* Sn2LaPbO6 (R32, no. 155): PBE cell length a 5.955 angstrom, length of lattice vector c 14.40 angstrom, ρ 7.657 g/cc, mean distance to the closest neighbouring atom 2.217 angstrom
* HfTi2MoN4 (P3m1), at 6 GPa: SCAN density of states within about 0.2 eV of the Fermi energy 0.528 states/eV per atom
* Sc2CS (R3m): PBEsol ρ 2.864 g/cc, mean distance to the closest neighbouring atom 2.201 angstrom, cell length a 3.702 angstrom, length of lattice vector c 19.64 angstrom, mean first-shell distance ⟨R⟩ for the Sc site 2.182 angstrom
* Bi2O3 (P-3m1): revTPSS average electron effective mass 0.25 m_0
* Sr2HfZrO6 (Fm-3m): PBEsol average electron effective mass 0.48 m_0
* PtIr (R-3m, no. 166): PBEsol (remark: without LO-TO splitting) top zone-centre optical mode 205 cm-1
* TiO2 (P3_221, no. 154), +1.6% biaxial strain in the (0001) plane: LAK calculated energy gap 3.9 eV [experiment: unstrained TiO2 (phase not stated): band gap = 3.15 eV (approximate)]
* AlFe2Mn (R-3m, no. 166), +2% biaxial strain in the (11-20) plane: revPBE net magnetization 0.0 μ_B/atom [experiment: unstrained AlFe2Mn (Fm-3m): saturation moment per atom = 0.33 μB (spontaneous magnetisation)]
* MoSeS (P-3m1), +0.8% biaxial strain in the (0001) plane: GFN1-xTB (tight binding) (remark: doubtful: it relaxed to a cell whose proportions differ from the given one's by over 8%) atomic volume 19 Å³ per atom
* SMoO6 (P4/mbm): r2SCAN E_f -1.0 eV atom⁻¹
* Mg2Pb3S4Se (Imm2), +3% biaxial strain in the (001) plane: PBEsol hole effective mass (harmonic mean over directions) 0.419 m_0, strain energy per atom 13.68 meV atom⁻¹, avg. in-plane stress (+ = tension) 3.081 GPa
* VK3F8 (Cmcm, no. 63): PBE+U highest spin magnetic moment among all atomic sites 0.000 μB
* Rh2TiZn (Fm-3m, no. 225): PBE E_f -0.8 eV atom⁻¹
* RhAgCuIn (Pmmm): SevenNet-0 (machine-learned potential) atomic volume 16 Å³ per atom
* GeSi3O8 (Cmmm, no. 65), +0.8% biaxial strain in the (001) plane: GLLB-SC hole effective mass (harmonic mean over directions) 1.413 m_0
* simple cubic Sn: PBE atomic volume 29 Å³ per atom [experiment: Sn (I41/amd): volume = 27.05 Å³/atom (diffraction)]
* MgKSb (P4/nmm, no. 129): LDA (remark: doubtful) total (electronic + ionic) dielectric constant 12
* Zr2ScNaO6 (Amm2, no. 38): WC (remark: doubtful: it includes the strain energy of another functional's geometry) E_f -3.1 eV atom⁻¹
* Sc6FeSb2 (P-62m): WC density of states within about 0.2 eV of the Fermi energy 0.954 states/eV per atom
* GaBN2 (P3m1, no. 156): GW (G₀W₀@PBE) calculated smallest direct gap 4.774 eV
* Sn8AuSb (C222, no. 21), +3% biaxial strain in the (100) plane: r²SCAN+rVV10 (remark: doubtful) density of states within about 0.2 eV of the Fermi energy 0.494 states/eV per atom
* MoReS4, sheet: PBEsol density of states within about 0.2 eV of the Fermi energy 0.499 states/eV per atom
* Pb2SeTe (R-3m, no. 166), -0.5% biaxial strain in the (0001) plane: PBE atomic volume 32 Å³ per atom
* TaNbAs2 (Imm2), +0.8% biaxial strain in the (100) plane: PBEsol strain energy per atom 1.594 meV atom⁻¹, avg. in-plane stress (+ = tension) 2.020 GPa